Simulation summary

When K₅(CN₂)₂(NH₂) (Pccn, No. 56) is calculated with r²SCAN+rVV10, the ρ is 2.13 g cm⁻³, the energy relative to the most stable decomposition products is 12 meV per atom and the cohesive energy per atom is 4.05 eV/atom.
We ran r²SCAN on Al₆Ca₄S₁₃ (I-43m, No. 217) and found that its ρ is 1.90 g cm⁻³, its energy relative to the most stable decomposition products is 116 meV per atom and its cohesive energy per atom is 4.56 eV/atom.
When K4V2O7 (P212121) is calculated with r²SCAN, the volume is 18.6 Å^3/atom.
We ran r²SCAN on Sc2Hf3N5 (I4/mmm) and found that its shear elastic modulus is 183 GPa and its E-modulus is 444 GPa.
We ran r²SCANh on PbBi3Ge5O14(AsO4) (P1) and found that its calculated energy gap is 4.06 eV.
When Ir₂KSi₂ (I4/mmm, No. 139) is calculated with r²SCAN, the magnetic moment per atom is 0.00 μ_B/atom.
When the (331) surface of AlFeIr₂ (Fm-3m, No. 225) is calculated with r²SCAN, the surface energy γ is 2.49 J/m^2.
We ran r²SCAN on the (110) surface of CuK₂As (Cmcm, No. 63) and found that its surface energy γ is 0.38 J/m^2.
We ran RPBE on the (111) surface of InLi₅O₄ (Pbca, No. 61) (remark: relaxed again to a volume 9% larger than its try's) and found that its ΔE_H (RPBE) is -1.28 eV.
We ran r²SCAN, without spin-orbit coupling, averaged at 300 K on MgP₂ (P4₁2₁2, No. 92) and found that its average effective mass of holes is 1.61 m_e.
When Hf₂Al₂ZnY₂CaO₁₂ (I-42d, No. 122) is calculated with an estimate of Ce³⁺'s light (r²SCAN+U ΔSCF and a learned potential's force constants), the estimated ΔE_Stokes(Ce³⁺) is 0.27 eV and the estimated bandwidth of each component of the Ce³⁺ emission doublet at 300 K is 220 meV.
We ran r²SCAN on V₄Cu₃YO₁₂ (Im-3, No. 204) and found that its heat of formation is -2.28 eV/atom.
We ran r²SCAN on the (001) surface of Nb2ReRuAu2 (Pmma) and found that its r2SCAN molecular adsorption energy of H₂O is -0.24 eV.
We ran r²SCAN on NiPt2Si6 (Immm) and found that its bulk modulus B_0 is 164 GPa.
We ran r²SCAN on the (0001) surface of Sc5Tl2B8 (R-3m) (remark: on (0001), next to Tl) and found that its dissociative adsorption barrier of gas-phase H₂ (r2SCAN) is 1.59 eV, its transition-state (TS) energy for H₂ splitting at the r2SCAN level is 1.59 eV and its r2SCAN dissociative adsorption energy of H₂ (adjacent fragments) is 1.04 eV.
When Ti₉Hf₃K₄N₁₆ (Pm, No. 6) (compare: mixture) is calculated with RPBE, the electronic band gap from the Hammer–Hansen–Nørskov (RPBE) functional is 0.00 eV.